DFT results

crystal, symmetry, system, theory, atomic volume [Å³ per atom], experiment
antiperovskite Ba3SnO, Pm-3m, -3% uniaxial strain along [001], WC, 31.2, unstrained Ba3SnO (Pm-3m): volume 32.34 Å³/atom (diffraction)